[GGA-PBEsol] YGdGe2 (space group Amm2), (100) biaxial strain, ε = +0.5%: mean atomic volume = 22.5 Å³ per atom
[optB88-vdW] Na6SiTe (space group P-6m2) (remark: doubtful: the cell isn't fully relaxed): mean atomic volume = 28.6 Å³ per atom
[GGA-PBE] CaCu5-type Co5Gd, uniaxial strain ε = -4.5% along [0001]: mean atomic volume = 13.8 Å³ per atom [experiment: unstrained Co5Gd (P6/mmm): volume 14.12 Å³/atom (diffraction)]
[PET-OMat-S (machine-learned potential)] SbAgSn2Bi2 (space group P-6m2): mean atomic volume = 28.1 Å³ per atom